First-principles data

MACE-MPA-0 (machine-learned potential) gives Sb2Te2Se [Immm] (remark: without LO-TO splitting) an ω_max(Γ) of 147 cm-1. Experiment gives Sb2Te2Se (rhombohedral tetradymite-type, R-3m) a highest zone-centre phonon of 168 cm⁻¹ (300 K, polarised micro-Raman).
PET-MAD-S 1.6 (machine-learned potential) predicts that chalcopyrite ZnGeN2 (remark: without LO-TO splitting) has an ω_max(Γ) of 756 cm-1. When ZnGeN2 (Pna21) is measured, the highest zone-centre phonon is 785.9 cm⁻¹ (single crystal, polarized micro-Raman).
r²SCAN gives Cs2LiScCl6 [Fm-3m] (at 1 GPa) (remark: without LO-TO splitting) an ω_max(Γ) of 307 cm-1.
HISS gives Cu3Au-type Ni3Mn (+1% uniaxial strain along [001]) (remark: doubtful: the run may have ended in a false, metastable or unconverged electronic or spin state; without LO-TO splitting) an ω_max(Γ) of 303 cm-1.
HSE06+D3(BJ) gives Mo3WS8 [P-6m2] (+3.38% shear strain between [1-100] and [0001]) (remark: without LO-TO splitting) an ω_max(Γ) of 506 cm-1.
LDA predicts that Co3Ni [Pm-3m] (remark: without LO-TO splitting) has an ω_max(Γ) of 268 cm-1.
HISS gives HfSnO4 [Pmmm] (remark: without LO-TO splitting) an ω_max(Γ) of 834 cm-1.
PBEsol predicts that InPd3 [Pm-3m] (-0.75% biaxial strain in the (111) plane) (remark: without LO-TO splitting) has an ω_max(Γ) of 210 cm-1.
PBEsol predicts that CsO [Cmce] (+2.25% uniaxial strain along [010]) (remark: without LO-TO splitting) has an ω_max(Γ) of 836 cm-1. Experiment gives unstrained CsO (Immm) a highest zone-centre phonon of 742 cm⁻¹ (by Raman scattering).
HISS predicts that TaHf [Fd-3m] (on the lattice of HfW) (remark: without LO-TO splitting) has an ω_max(Γ) of 172 cm-1.
r²SCAN predicts that BiAl2SbTe4 [P2/m] (at 3 GPa) (remark: without LO-TO splitting) has an ω_max(Γ) of 264 cm-1.
PBEsol gives Pb5Se4Te [C2/m] (-0.75% uniaxial strain along [001]) (remark: without LO-TO splitting) an ω_max(Γ) of 134 cm-1.
r2SCAN+rVV10 gives Ge2STe [R3m] (remark: without LO-TO splitting) an ω_max(Γ) of 231 cm-1.
PET-OMAD-S (machine-learned potential) gives V2RuTa2N5 [P3m1] (remark: without LO-TO splitting) an ω_max(Γ) of 637 cm-1.
r2SCAN+rVV10 gives Bi4SeTe5 [R-3m] (-1.6% uniaxial strain along [1-100]) (remark: without LO-TO splitting) an ω_max(Γ) of 155 cm-1.
r²SCAN gives chalcopyrite AlCuS2 [I-42d] (-3% biaxial strain in the (110) plane) (remark: without LO-TO splitting) an ω_max(Γ) of 464 cm-1. Measurements on unstrained AlCuS2 (I-42d) find a highest zone-centre phonon of 446 cm⁻¹ (single crystal, 300 K, Raman scattering).
r²SCAN gives Cd2SnTl2Te4 [C2/m] (on the lattice of Tl2SnZn2Te4) (remark: without LO-TO splitting) an ω_max(Γ) of 158 cm-1.
r2SCAN+D3(BJ)-ATM gives Cd2GeO4 [I-42m] (remark: without LO-TO splitting) an ω_max(Γ) of 752 cm-1.
PET-OMat-S (machine-learned potential) predicts that GaCsNH [P3m1] (remark: without LO-TO splitting) has an ω_max(Γ) of 1584 cm-1.
MACE-MPA-0+D3(BJ) (machine-learned potential) predicts that TiZrTe4Br4 [C2] (remark: without LO-TO splitting) has an ω_max(Γ) of 223 cm-1.
r²SCAN predicts that InMgBr2Cl [P4/mmm] (+3% uniaxial strain along [110]) (remark: without LO-TO splitting) has an ω_max(Γ) of 334 cm-1.
r²SCAN gives PtRu [Pm-3m] (on the lattice of RuAl) (remark: without LO-TO splitting) an ω_max(Γ) of 222 cm-1.
r²SCAN gives Ta3HfW2 [P4/mmm] (remark: without LO-TO splitting) an ω_max(Γ) of 181 cm-1.
PBEsol gives beta-Ti4Bi2O11 (remark: without LO-TO splitting) an ω_max(Γ) of 882 cm-1.
MACE-MPA-0 (machine-learned potential) predicts that chalcopyrite MgGeP2 (+0.75% shear strain between [100] and [001]) (remark: without LO-TO splitting) has an ω_max(Γ) of 340 cm-1.
PBEsol gives Ga4As2PSb [I-4] (remark: without LO-TO splitting) an ω_max(Γ) of 334 cm-1.
PBEsol predicts that In3Ir2Sc3 [P-62m] (remark: without LO-TO splitting) has an ω_max(Γ) of 244 cm-1.
PBEsol predicts that Ta2Hf2CN3 [P4mm] (remark: without LO-TO splitting) has an ω_max(Γ) of 676 cm-1.
PBEsol gives PbIr2Sc [Fm-3m] (remark: without LO-TO splitting) an ω_max(Γ) of 223 cm-1.
PET-MAD-S 1.6 (machine-learned potential) predicts that K2SnHfSe4 [P2/m] (remark: without LO-TO splitting) has an ω_max(Γ) of 190 cm-1.
SevenNet-l3i5 (machine-learned potential) gives Ca2ZnNi2 [Immm] (+0.8% biaxial strain in the (100) plane) (remark: without LO-TO splitting) an ω_max(Γ) of 217 cm-1.
PBEsol gives AlGa2P2Sb [P3m1] (at 1.5 GPa) (remark: without LO-TO splitting) an ω_max(Γ) of 427 cm-1.